First-principles data

We ran PBEsol on Mg3ZnSe4 in Cmmm (remark: doubtful) and found that its orientationally averaged electronic relative permittivity εr,∞ is 8.113. We ran PBEsol on ordered Si₀.₂₅Ge₀.₇₅C in P4̄3m, #215 and found that its orientationally averaged electronic relative permittivity εr,∞ is 7.788, its isotropically averaged refractive index n(λ → ∞) is 2.791 and its signed birefringence (nε − nω) is 0.000. When CuAg₂NaI₄ in P4̄2m, #111 is calculated with PBE, the orientationally averaged electronic relative permittivity εr,∞ is 4.603. We ran PBEsol on TiO₂ (titanium dioxide) in P6₂22, #180 and found that its orientationally averaged electronic relative permittivity εr,∞ is 3.663, its isotropically averaged refractive index n(λ → ∞) is 1.914 and its signed birefringence (nε − nω) is 0.036. In experiments on TiO2 (P42/mnm), the electronic permittivity is 6.34 (average over crystal directions). In experiments on TiO2 (anatase, I41/amd), the refractive index is 2.55 (in air). In experiments on TiO2 (rutile, P42/mnm), the size of the birefringence is 0.287 (at 589 nm). We ran r2SCAN on ZnK₄AsP in R3m, #160 (remark: doubtful) and found that its orientationally averaged electronic relative permittivity εr,∞ is 4.399. When Li₃PSe₂S₂ in Fmm2, #42 is calculated with LDA, the orientationally averaged electronic relative permittivity εr,∞ is 5.039 and the isotropically averaged refractive index n(λ → ∞) is 2.245. When SrNa₂GeS₄ in I4̄2m, #121 is calculated with PBEsol, the orientationally averaged electronic relative permittivity εr,∞ is 4.594, the isotropically averaged refractive index n(λ → ∞) is 2.143 and the signed birefringence (nε − nω) is 0.051. We ran r2SCAN on ferroelectric lithium tantalate and found that its orientationally averaged electronic relative permittivity εr,∞ is 4.628, its isotropically averaged refractive index n(λ → ∞) is 2.151 and its signed birefringence (nε − nω) is 0.009. Measurements on it find an electronic permittivity of 4.497 (single crystal, in the basal plane, 300 K, polarized infrared reflectivity), a refractive index of 2.18 (at 633 nm, zero field) and a size of the birefringence of 0.002 (at 632.8 nm). We ran LDA on antifluorite sodium selenide and found that its orientationally averaged electronic relative permittivity εr,∞ is 4.014, its isotropically averaged refractive index n(λ → ∞) is 2.003 and its signed birefringence (nε − nω) is 0.000. We ran PBEsol on Hf₂PbCaO₆ in Pmm2, #25 and found that its orientationally averaged electronic relative permittivity εr,∞ is 5.074 and its isotropically averaged refractive index n(λ → ∞) is 2.252. We ran PBE+D4 on ordered BeSe₀.₅S₀.₅ in P4̄m2, #115 and found that its orientationally averaged electronic relative permittivity εr,∞ is 5.652, its isotropically averaged refractive index n(λ → ∞) is 2.377 and its signed birefringence (nε − nω) is 0.000. When ferroelectric lithium niobate in R3c, #161 is calculated with PBEsol, the orientationally averaged electronic relative permittivity εr,∞ is 5.483, the isotropically averaged refractive index n(λ → ∞) is 2.342 and the signed birefringence (nε − nω) is -0.036. In experiments on it, the electronic permittivity is 4.5 (single crystal, at 1060 nm, square of refractive index at 1.06 um), the refractive index is 2.3 (single crystal, birefringent) and the size of the birefringence is 0.0898 (single crystal, at 650 nm). We ran PBE on Sn₃ZrO₈ in I4̄2m, #121 and found that its orientationally averaged electronic relative permittivity εr,∞ is 5.423 and its isotropically averaged refractive index n(λ → ∞) is 2.329. When Na₂H₆SeSO₁₀ in P1, #1 is calculated with PBEsol, the orientationally averaged electronic relative permittivity εr,∞ is 2.334 and the isotropically averaged refractive index n(λ → ∞) is 1.528. We ran PBEsol on Cs2SnBrCl5 in I4mm and found that its orientationally averaged electronic relative permittivity εr,∞ is 3.073 and its isotropically averaged refractive index n(λ → ∞) is 1.753. We ran PBEsol on ordered Ge₀.₅Si₀.₅O₂ in F222, #22 and found that its orientationally averaged electronic relative permittivity εr,∞ is 3.611 and its isotropically averaged refractive index n(λ → ∞) is 1.900. When MoSnCdO₆ in P312, #149 is calculated with PBE, the orientationally averaged electronic relative permittivity εr,∞ is 5.841, the isotropically averaged refractive index n(λ → ∞) is 2.417, the signed birefringence (nε − nω) is -0.373 and the minimum optical phonon frequency ω_min at the Γ point (imaginary modes negative) is -33.78 cm⁻¹. We ran PBE on Y2Ga2AlInN6 in P1 and found that its orientationally averaged electronic relative permittivity εr,∞ is 6.258. We ran PBEsol on Rb₄Cl₃F in Pm3̄m, #221 and found that its orientationally averaged electronic relative permittivity εr,∞ is 2.311, its isotropically averaged refractive index n(λ → ∞) is 1.520 and its signed birefringence (nε − nω) is 0.000. When ZnSiN₂ (zinc silicon nitride) in P3m1, #156 is calculated with PBE (remark: doubtful), the orientationally averaged electronic relative permittivity εr,∞ is 6.132. We ran PBEsol on ordered Hf₀.₅Ti₀.₅O₂ in I4₁md, #109 and found that its orientationally averaged electronic relative permittivity εr,∞ is 6.176, its isotropically averaged refractive index n(λ → ∞) is 2.485 and its signed birefringence (nε − nω) is 0.170. In the lab, Hf0.5Ti0.5O2 (orthorhombic, Pbcn) shows a refractive index of 2.08 (film, at 550 nm, as deposited, XPS Hf:Ti 0.48:0.52). When cesium silver antimony chloride double perovskite is calculated with r2SCAN, the orientationally averaged electronic relative permittivity εr,∞ is 4.097, the isotropically averaged refractive index n(λ → ∞) is 2.024 and the signed birefringence (nε − nω) is 0.000. We ran PBE on Ba2TiSnO6 in Fm-3m and found that its orientationally averaged electronic relative permittivity εr,∞ is 5.354, its isotropically averaged refractive index n(λ → ∞) is 2.314 and its signed birefringence (nε − nω) is 0.000. When GaAlLa₂O₆ in R3̄, #148 is calculated with PBE, the orientationally averaged electronic relative permittivity εr,∞ is 4.735. We ran PBEsol on NbTaScYO₈ in P2, #3 and found that its orientationally averaged electronic relative permittivity εr,∞ is 5.086 and its isotropically averaged refractive index n(λ → ∞) is 2.255. We ran PBEsol on InGaAl2Se6 in P1 (remark: doubtful) and found that its orientationally averaged electronic relative permittivity εr,∞ is 7.443 and its isotropically averaged refractive index n(λ → ∞) is 2.728. When HfGe₂TiO₈ in C222, #21 is calculated with PBE, the orientationally averaged electronic relative permittivity εr,∞ is 4.748. When PbAs₂O₆ in P3̄1m, #162 is calculated with PBE, the orientationally averaged electronic relative permittivity εr,∞ is 4.537, the isotropically averaged refractive index n(λ → ∞) is 2.130 and the signed birefringence (nε − nω) is -0.015. Experiment gives PbAs2O6 (P-31m) a refractive index of 2.2 (at 589 nm). When PtRb₂Cl₃Br₃ in R3m, #160 is calculated with AM05, the orientationally averaged electronic relative permittivity εr,∞ is 3.348. When Tl₄KCs₃O₄ in P1, #1 is calculated with PBEsol, the orientationally averaged electronic relative permittivity εr,∞ is 5.179 and the isotropically averaged refractive index n(λ → ∞) is 2.276. When ordered Cs₀.₇₅Rb₀.₂₅H in Pm3̄m, #221 is calculated with PBE, the orientationally averaged electronic relative permittivity εr,∞ is 3.085. We ran PBEsol on α-quartz germanium dioxide and found that its orientationally averaged electronic relative permittivity εr,∞ is 3.176, its isotropically averaged refractive index n(λ → ∞) is 1.782 and its signed birefringence (nε − nω) is 0.033. Experimentally, GeO2 (P3221) has a refractive index of 1.735 (quartz) and a size of the birefringence of 0.04 (hexagonal). Experimentally, GeO2 (P42/mnm) has an electronic permittivity of 4.4 (along c).